{"compound": "NbCo4Pt", "space_group": "F-43m", "method": "PBEsol", "bulk modulus B [GPa]": 229}
{"compound": "M-niobium pentoxide", "space_group": "No. 139", "method": "PBEsol", "cell volume per atom [Å^3/atom]": 14.1, "measured": "volume = 14.29 Å³/atom (diffraction)"}
{"compound": "AgBi2Hg2La", "space_group": "No. 164", "method": "MACE-MPA-0 (machine-learned potential)", "remark": "without LO-TO splitting", "highest-frequency Γ mode without LO–TO splitting [1/cm]": 95}
{"compound": "Rh2RuAl4", "space_group": "R3m", "system": "+2% biaxial strain in the (0001) plane", "method": "r2SCAN", "remark": "doubtful: the average over energy may be far from the value at the Fermi level itself, and can even change the other way", "density of states within about 0.2 eV of the Fermi energy [states/eV per atom]": 0.688}
{"compound": "Au4Ta7Ti", "space_group": "No. 107", "method": "HSE06", "density of states within about 0.4 eV of the Fermi energy [states/eV per atom]": 0.642}
{"compound": "Al6MoO12", "space_group": "No. 148", "method": "PBEsol", "E_f [eV/atom]": -2.78}
{"compound": "TiTaRe3", "space_group": "Fmm2", "system": "at 20 GPa", "method": "r2SCAN", "cell volume per atom [Å^3/atom]": 14.6}
{"compound": "Fe2GaTi", "space_group": "No. 225", "system": "-1.5% biaxial strain in the (001) plane", "method": "r2SCAN", "magnetic moment per atom [μB/atom]": 0.23}